Task: estimate the r2SCAN+rVV10 result for the (100) surface of Cs2CuMnCl6 (I4/mmm) (3.6 Å film).
Answer: largest on-site spin moment 3.740 μ_B

Q: What does r2SCAN+D3(BJ) give for a neutral Se-on-S antisite (site 3 of 3) in Pt5S3Se6Te (P3m1) (45-atom cell)?
A: The mean outward relaxation of the nearest neighbours around the defect is 0.053 Å and the maximum atomic displacement in the host lattice is 0.066 Å.

Q: What does HSE give for RbScGeCl₆ (112̄0) (#149) (10.0 Å thick layer)?
A: The calculated band gap is 4.44 eV.

Task: estimate the GGA-PBEsol result for lithium replacing gold (LiAu) in In₂Au₂Sn (#164) (1 out of 12) (remark: doubtful: it relaxed to a cell whose proportions differ from the given one's by over 8%).
Answer: substitution energy E_sub -0.28 eV

Q: What does r²SCAN give for phosphorus replacing silicon (PSi) in SnGe₆Si (#6) (16.7% P doping)?
A: The unit cell dimension a is 7.079 Å, the b-axis lattice constant is 4.081 Å, the lattice parameter c is 7.059 Å, the mean distance between the dopant and its 4 nearest neighbours is 2.456 Å and the relative variation of the volume per atom is 0.512 %.

Q: What does HSE12s give for RhTaO₄ (001) (#13) (7.7 Å thick layer)?
A: The ionization potential is 7.19 eV.

Task: estimate the optB88-vdW result for arsenic replacing tellurium (AsTe) in 2H-tungsten telluride (1 out of 16).
Answer: substitution energy E_sub 0.56 eV

Task: estimate the r²SCAN result for the (001) face of iron(II) niobate (FeNb₂O₆) (#12) (11.9 Å thick layer).
Answer: ionization potential 3.66 eV

Task: estimate the GGA-PBEsol result for Pb substituting for Al in Zn2AlNO2 (Cmc21) (1 in 6).
Answer: calculated largest gap near EF 0.820 eV and calculated ε(lowest unoccupied) − ε(highest occupied) 0.000 eV

Q: What does r2SCAN-L give for Pd₅Ag₂ (001) (#15) (10.7 Å thick layer)?
A: The electronic density of states near the Fermi level (within about 0.2 eV) is 1.541 states/eV per atom.

Task: estimate the PET-MAD-S 1.6 (machine-learned potential) result for the (110) surface of KBaSb (F-43m) (17.3 Å film).
Answer: specific surface energy 0.40 J m-2

Task: estimate the r²SCAN result for a two-dimensional (2D) nanosheet of PbGeI₄ (#12) (2-layer).
Answer: CBM depth below vacuum 3.76 eV

Q: What does r²SCAN give for phosphorus replacing antimony (PSb) in In₃Ga₃As₅Sb (#25) (1 out of 4)?
A: The unit cell dimension a is 4.189 Å, the b-axis lattice constant is 12.56 Å, the lattice parameter c is 5.960 Å, the mean distance between the dopant and its 4 nearest neighbours is 2.481 Å and the relative variation of the volume per atom is -1.442 %.

Task: estimate the r²SCAN result for BaS₂O (#41).
Answer: average volume per atom 26.9 Å3/atom

Task: estimate the r²SCAN result for titanium monoselenide (TiSe) (#187).
Answer: unit cell dimension a 3.418 Å, lattice parameter c 3.380 Å, mass density 6.159 g/cm3, average distance from each atom to its closest neighbor 2.598 Å and minimum interatomic distance 2.598 Å

Q: What does r²SCAN give for Ni4In6BiSb (Amm2)?
A: The electronic density of states near the Fermi level (within about 0.4 eV) is 0.465 states/eV per atom and the formation energy referenced to the Fmm2 phases of Ni₂In₃Bi and Ni₂In₃Sb is -1.998 meV/atom.

Q: What does GGA-PBEsol give for a neutral Ti vacancy in TiMo2Al2 (P4/mbm) (30-atom cell, from the pure elements)?
A: The formation enthalpy is 3.10 eV.

Q: What does GGA-PBEsol give for F substituting for O (6-fold site) in tetragonal SrTiO3 (I4/mcm) (4.17% F)?
A: The calculated largest gap near EF is 2.094 eV and the calculated ε(lowest unoccupied) − ε(highest occupied) is 0.000 eV.
When SrTiO3 (perovskite, I4/mcm) is measured, the band gap is 3.25 eV (single crystal, 8 K, time-gated photoluminescence).

Q: What does r2SCAN+SOC give for the (101) surface of BaGaSbF (P4/nmm) (8.3 Å film)?
A: The ionization potential is 3.96 eV.

Task: estimate the SevenNet-l3i5 (machine-learned potential) result for MnCoZn₂ (#139) (remark: doubtful: it relaxed to a cell whose proportions differ from the given one's by over 8%).
Answer: average volume per atom 12.8 Å3/atom

Q: What does r²SCAN give for platinum replacing gold (PtAu) in Mg₆AuZn (#12) (1 out of 4)?
A: The unit cell dimension a is 6.619 Å, the b-axis lattice constant is 6.603 Å, the lattice parameter c is 7.877 Å, the mean distance between the dopant and its 8 nearest neighbours is 2.755 Å and the relative variation of the volume per atom is -1.281 %.

Task: estimate the HISS result for the (010) surface of Y6Au5Sn (Cmmm) (7.6 Å film) (remark: doubtful: it includes the strain energy of another functional's geometry).
Answer: specific surface energy 1.09 J m-2

Task: estimate the r²SCAN result for a neutral scandium vacancy defect (VSc) (10-fold site) in Sc₂BiO (#129) (cell size N_atoms = 32).
Answer: electronic density of states near the Fermi level (within about 0.4 eV) 0.400 states/eV per atom

Q: What does PET-MAD-S 1.6 (machine-learned potential) give for a neutral C-on-N antisite in TiHf2C2N (P3m1) (24-atom cell, from the pure elements)?
A: The formation enthalpy is 1.86 eV.

Task: estimate the GGA-PBEsol result for Ti4Ru5Ga (P4/mmm).
Answer: average volume per atom 14.0 Å3/atom

Task: estimate the HSE result for titanium replacing hafnium (TiHf) in cotunnite hafnia (#62) (1 out of 16).
Answer: calculated largest gap near EF 4.295 eV and calculated ε(lowest unoccupied) − ε(highest occupied) 4.295 eV
Measurements on undoped HfO2 (phase not stated) find a band gap of 5.8 eV.

Q: What does PET-OMat-S (machine-learned potential) give for La₅AgZn₄ (#123)?
A: The average volume per atom is 26.9 Å3/atom.

Q: What does r²SCAN give for Ag₂GeS₃ (100) (#44) (5.7 Å thick layer)?
A: The ionization potential is 5.51 eV.

Q: What does SOGGA give for boron replacing carbon (BC) in SnSi₄CGe₄ (#119) (1 out of 5) (remark: doubtful: it includes the strain energy of another functional's geometry)?
A: The substitution energy E_sub is -1.27 eV.

Task: estimate the r²SCAN result for antimony replacing bismuth (SbBi) in Mg₄Ag₅Bi (#123) (1 out of 4).
Answer: substitution energy E_sub 0.08 eV

Task: estimate the LDA result for tungsten replacing vanadium (W_V) in VAu₃ (#59) (1 out of 8) (remark: doubtful: it includes the strain energy of another functional's geometry).
Answer: substitution energy E_sub 1.58 eV

Q: What does r2SCAN+SOC give for BeZn₈Te₉ (#8) (two solute atoms near each other) (remark: doubtful: it includes the strain energy of another functional's geometry)?
A: The pair interaction energy E_int (negative values indicate attraction) is -0.004 eV.